DFT results

## HfTaV2C4 [Cmmm]
GGA-PBEsol results
energy of formation: -0.58 eV/atom

## Cd2SSe [R3m], -1.5% biaxial strain in the (0001) plane
HSEsol results
calculated band gap: 1.46 eV

## Lu5InWO12 [P1]
GGA-PBEsol results
elastic Debye temperature: 385.8 K

## CdHg3Zn2Se6 [P3m1]
Stillinger-Weber (force field) results
bulk modulus: 57 GPa

## L12 FePt3 [Pm-3m]
r2SCAN+rVV10 results
remark: not the ground state
net moment: 1.18 μB/atom
experiment: FePt3 (disordered fcc, Fm-3m): saturation moment per atom 1 μB (disordered by cold working, low temperature)

## NaBaAgSnTe4 [I-4]
PET-OMAD-S (machine-learned potential) results
volume: 34.1 Å³/atom

## NaSr2LaSe4 [P2/m], -0.5% biaxial strain in the (001) plane
GGA-PBEsol results
static permittivity: 13.8

## Cd5SSe2Te2 [R3m]
PET-OMAD-S (machine-learned potential) results
energy of formation: -0.38 eV/atom

## V2MoRu [Fm-3m]
LDA results
volume: 13.2 Å³/atom

## InGa2PSb2 [P3m1]
GGA-PBEsol results
remark: without LO-TO splitting
top optical phonon: 334 cm-1

## V2WIn [P4/mmm], at the lattice parameters of Ti2WIn
GGA-PBEsol results
net moment: 0.10 μB/atom

## W2Cu [P-3m1]
r2SCAN+rVV10 results
volume: 14.5 Å³/atom

## SrPbSb2O4Cl2 [Amm2]
HSE results
volume: 19.0 Å³/atom

## In4NP3 [R3m]
r²SCAN results
volume: 23.1 Å³/atom

## AlP [P42/mnm]
GGA-PBEsol results
volume: 21.4 Å³/atom

## Ag2HgGeTe4 [I-4], +0.75% biaxial strain parallel to (001)
r²SCAN results
energy relative to the unstrained cell: 0.417 meV/atom
mean in-plane stress, positive in tension: 0.271 GPa

## LiSrSb [P-6m2]
SevenNet-l3i5 (machine-learned potential) results
volume: 29.3 Å³/atom
experiment: LiSrSb (Pnma): volume 27.29 Å³/atom (diffraction)

## BaS2 [Immm], +3.6% biaxial strain in the (010) plane, other dimensions held
WC results
energy relative to the unstrained cell: 21.52 meV/atom
mean in-plane stress, positive in tension: 3.004 GPa

## bcc V
r2SCAN+rVV10 results
calculated band gap: 0.00 eV
experiment: band gap 0 eV (a metal, no gap)

## InAl3N2As2 [P3m1]
r²SCAN results
density of states within about 0.2 eV of the Fermi level: 0.072 states/eV per atom

## PdIn2 [I4/mcm], +1.6% biaxial strain parallel to (100)
HSE results
density of states within about 0.2 eV of the Fermi level: 0.318 states/eV per atom

## CaCu2Ag2 [I4/mmm]
optB88-vdW results
calculated band gap: 0.00 eV

## Ca4LaB3O10 [Cm], P = 2.5 GPa
GGA-PBEsol results
mean electronic relative permittivity: 3.311
long-wavelength refractive index (mean over directions): 1.819

## BaMgGaSn2 [I-4m2]
r²SCAN results
resistivity times mean free path, ρλ (along c): 12.29 10⁻¹⁶ Ω m²